First-principles data

[revPBE0] Si2GeSn (space group I212121): calculated widest gap near the Fermi level = 1.471 eV, calculated gap between filled and empty levels = 1.471 eV
[DD-r²SCANH] rhombohedral Ba1 Ni2 O8 V2 (space group No. 148): calculated widest gap near the Fermi level = 4.640 eV, calculated gap between filled and empty levels = 4.640 eV, largest spin moment on one atom = 1.743 μB [lab value: ordered moment = 1.55 μB (for Ni, 8 K, neutron powder diffraction)]
[N12] CaIn2TiO6 (space group R3), neutral Ca interstitial, 40-atom cell: calculated widest gap near the Fermi level = 2.851 eV, calculated gap between filled and empty levels = 0.000 eV
[DD-r²SCANH] monoclinic Ca3 O6 Te1 (space group No. 14): calculated widest gap near the Fermi level = 7.122 eV, calculated gap between filled and empty levels = 7.122 eV
[r²SCAN+D3(BJ)-ATM] tetragonal O2 Te1 Y2 (space group No. 139), neutral H interstitial, 25 atoms per supercell: calculated widest gap near the Fermi level = 2.019 eV, calculated gap between filled and empty levels = 0.000 eV
[HSE06] trigonal O6 Po1 Pt1 Sr1 (space group No. 149), neutral Po self-interstitial, 27 atoms per supercell: calculated widest gap near the Fermi level = 1.310 eV, calculated gap between filled and empty levels = 1.310 eV
[HSE06] monoclinic Cu1 Ga1 O4 Sn2 (space group No. 12), neutral missing Cu atom, 32 atoms per supercell: calculated widest gap near the Fermi level = 1.560 eV, calculated gap between filled and empty levels = 0.000 eV
[HISS] orthorhombic LaTaO₄, Cu-on-Ta substitution, 1-in-4 replacement: calculated widest gap near the Fermi level = 3.481 eV, calculated gap between filled and empty levels = 1.857 eV
[HSE06] orthorhombic Al2 In2 N1 P3 (space group No. 25): calculated widest gap near the Fermi level = 0.825 eV, calculated gap between filled and empty levels = 0.825 eV
[PBEsol0] monoclinic Cu2 Ge1 O4 (space group No. 15): calculated widest gap near the Fermi level = 3.833 eV, calculated gap between filled and empty levels = 3.833 eV, largest spin moment on one atom = 0.758 μB [lab value: Cu2 Ge1 O4 (I41/amd): ordered moment = 0.89 μB (for Cu, 2 K, neutron powder diffraction)]
[HSE06] triclinic Cd2 Hg2 Se3 Te1 (space group No. 1), Ga-on-Hg substitution (next to 2 Se and 2 Te), 1-in-8 replacement: calculated widest gap near the Fermi level = 0.462 eV, calculated gap between filled and empty levels = 0.000 eV
[HSE06] rhombohedral Hg1 Mg1 Te5 Zn3 (space group No. 160), Bi-on-Mg substitution, 1-in-4 replacement: calculated widest gap near the Fermi level = 1.219 eV, calculated gap between filled and empty levels = 0.000 eV